| Formula | Space group | Case | Method | Remark | Result | observed |
|---|---|---|---|---|---|---|
| monoclinic Cu3Pd5Sn3 | Cm | - | r2SCAN+rVV10 | - | density of states within about 0.4 eV of the Fermi level 0.337 states/eV per atom | - |
| monoclinic AsGaIn3P2Sb | Cm | - | OFR2 | doubtful: it includes the strain energy of another functional's geometry | formation energy -0.25 eV per atom | - |
| tetragonal Co3Fe3MnPt | P4mm | - | r2SCAN | not the ground state | density of states within about 0.4 eV of the Fermi level 0.783 states/eV per atom; spin polarisation near the Fermi level -59.48 %; largest spin moment on one atom 3.497 μB | - |
| monoclinic Ag8SnSr3 | Cm | neutral V(Ag) (site 1 of 4), 36-atom cell, μ_i = μ_i(pure element) | PBEsol | - | formation energy 0.42 eV | - |
| orthorhombic As4Ga5P | Imm2 | (100) face, film thickness 4.0 Å | PBEsol+D3(BJ) | - | calculated band gap 1.73 eV | GaP0.2As0.8 (alloy, F-43m): band gap 1.67 eV (polycrystal, 1e+17 carriers per cm³, 300 K, direct, electroreflectance) |
| tetragonal CoRuScZr | P4mm | (110) face, film thickness 6.7 Å | HSE06 | doubtful | work function 4.20 eV | - |
| VRuCoSi3 | R3m | neutral Ru vacancy, 24-atom cell, from the pure elements | r2SCAN | - | formation energy 1.34 eV | - |
| BaSrSi | Pnma | - | PBEsol | - | volume 34.7 Å³ per atom | - |
| Mg4Co | I4/m | neutral Mg interstitial, 60-atom cell, Co-rich | PBEsol | doubtful: the cells may be in different spin or electronic states, so their differences needn't come from the stated change | formation energy 1.45 eV | - |
| TiRuRhZn | P4mm | (110) surface, 8.6 Å film | PBEsol | - | work function 4.71 eV | - |
| tetragonal AlClH4Na2O4 | P4/nmm | neutral Cl(i), 48-atom cell, μ_i = μ_i(pure element) | PET-OMat-S (machine-learned potential) | - | formation energy 1.63 eV | - |
| trigonal Ge2Ir2LaMg | P-3m1 | (10-10) face, film thickness 15.0 Å | PBEsol | - | mean distance to the nearest neighbour 2.594 Å; distance between the film's outermost nuclei 13.77 Å; shortest distance between two atoms 2.327 Å | - |
| HfZrAs2S2 | C2 | neutral Hf vacancy, 30-atom cell, from the pure elements | PET-OMAD-S (machine-learned potential) | - | formation energy 5.50 eV | - |
| orthorhombic Ge2Rh5Si | Pbam | Ga(Si), sublattice concentration 1/4 | vdW-DF2 | - | density of states within about 0.4 eV of the Fermi level 0.533 states/eV per atom | - |
| tetragonal I6K2Pt | P4/mnc | Se(I) (5-fold site), sublattice concentration 1/24 | LDA | - | calculated widest gap near the Fermi level 0.471 eV; calculated gap between filled and empty levels 0.000 eV | undoped I6K2Pt (P4/mnc): band gap 1.36 eV (powder) |
| hexagonal Al2Fe3Si | P6_3/mmc | (10-10) face, film thickness 8.3 Å | HSE06 | - | density of states within about 0.2 eV of the Fermi level 0.373 states/eV per atom; spin polarisation near the Fermi level -18.18 %; largest spin moment on one atom 2.768 μB | - |